{"formula": "Ge3BiGaTe6", "sg": "R3m", "xc": "r2SCAN+rVV10", "remark": "without LO-TO splitting", "highest phonon wavenumber at q = 0 (without LO–TO splitting) [cm^-1]": 195}
{"formula": "Sr3Ag2PdZn3Ga3", "sg": "Cm, #8", "xc": "DFT-r2SCAN", "cell volume per atom [Å^3/atom]": 23.5}
{"formula": "Ag2HgSiSe4", "sg": "I-42m", "case": "+2.25% shear strain between [110] and [001]", "xc": "DFT-r2SCAN", "energy relative to the unstrained structure [meV atom⁻¹]": 0.696, "τ_shear [GPa]": 0.390}
{"formula": "Pb4S2SeTe", "sg": "Cm, #8", "xc": "DFT-HSE06", "calculated direct band gap [eV]": 1.532}
{"formula": "Mo3Ni", "sg": "Pm-3n, #223", "xc": "PET-OMat-S (machine-learned potential)", "lowest ω_opt(Γ) (< 0 if imaginary) [cm^-1]": 105.5}
{"formula": "Ni4Al3In5", "sg": "P-43m", "xc": "MACE-MPA-0 (machine-learned potential)", "aggregate shear-wave velocity VS [km/s]": 2.237, "θD^el [K]": 282.4}
{"formula": "In2GaAlSb4", "sg": "R3m, #160", "xc": "DFT-PBEsol", "bulk elastic modulus [GPa]": 47}
{"formula": "Nb3Ir5", "sg": "Amm2, #38", "xc": "DFT-PBEsol", "mean density of states in a window of roughly ±0.2 eV centred on EF [states/eV per atom]": 0.646, "arithmetic mean of the Voigt and Reuss shear moduli [GPa]": 153.5, "Hill-averaged Young's modulus [GPa]": 394.1, "polycrystalline Poisson's ratio ν (Hill average)": 0.284, "polycrystalline longitudinal sound velocity [km/s]": 5.465, "aggregate shear-wave velocity VS [km/s]": 3.002}
{"formula": "YGe2TaO8", "sg": "I-4m2, #119", "xc": "MACE-MPA-0 (machine-learned potential)", "cell volume per atom [Å^3/atom]": 12.3}
{"formula": "RhCu", "sg": "P4/mmm", "xc": "r2SCAN+SOC", "mean density of states in a window of roughly ±0.2 eV centred on EF [states/eV per atom]": 1.024, "largest on-site spin moment [μB]": 0.840, "highest atom-resolved orbital moment mL in absolute value [μB]": 0.064}
{"formula": "InGaS3", "sg": "P21/m, #11", "case": "in the unit cell of InGaSe3", "xc": "optB88-vdW", "calculated band gap [eV]": 0.76, "lab value": "unstrained InGaS3 (P61): band gap 2.73 eV (imaging spectroscopic ellipsometry)"}
{"formula": "Sn2SSe3", "sg": "C2, #5", "xc": "DFT-r2SCAN", "ΔEf [eV/atom]": -0.40}
{"formula": "RbKH2I4", "sg": "I222, #23", "xc": "DFT-r2SCAN", "lowest ω_opt(Γ) (< 0 if imaginary) [cm^-1]": 25.65, "direction-averaged optical dielectric constant": 3.244, "long-wavelength index of refraction (isotropic average)": 1.801}
{"formula": "LaAlTe2", "sg": "Pm, #6", "case": "-3.6% [001] uniaxial strain", "xc": "DFT (LDA)", "remark": "without LO-TO splitting", "highest phonon wavenumber at q = 0 (without LO–TO splitting) [cm^-1]": 298}
{"formula": "HfVN2", "sg": "P-6, #174", "xc": "PET-MAD-S 1.6 (machine-learned potential)", "bulk elastic modulus [GPa]": 269}
{"formula": "TaNbO2Br4I2", "sg": "Cm", "case": "-0.8% uniaxial strain along [001]", "xc": "SevenNet-0+D3(BJ) (machine-learned potential)", "lowest ω_opt(Γ) (< 0 if imaginary) [cm^-1]": -110.2}